Computed values

Ir₂Zn₁₁ in I4̄3m | revTPSS | cell volume per atom: 13.8 Å³ per atom; vs experiment: volume = 14.53 Å³/atom (diffraction)
Hf₄TaGe₃ in I4/mcm | r²SCAN | cell volume per atom: 18.3 Å³ per atom
BaPuO3 in Pnma | r²SCAN+rVV10 | cell volume per atom: 16.6 Å³ per atom; vs experiment: volume = 16.84 Å³/atom (diffraction)
Fe₂OsAlGe₂ in I4mm | r²SCAN | cell volume per atom: 14.3 Å³ per atom
BaZr9C6O6 in C2/m | r²SCAN | cell volume per atom: 15.0 Å³ per atom
Ca₂SnTe₃ in I4/mmm | r²SCAN | cell volume per atom: 32.6 Å³ per atom
Rb₂CrO₄ (dirubidium chromate) in Fddd | r²SCAN+U | cell volume per atom: 20.2 Å³ per atom; vs experiment: Rb2CrO4 (Pnma): volume = 18.61 Å³/atom (diffraction)
YBe₃ in R3̄m | r²SCAN | cell volume per atom: 13.5 Å³ per atom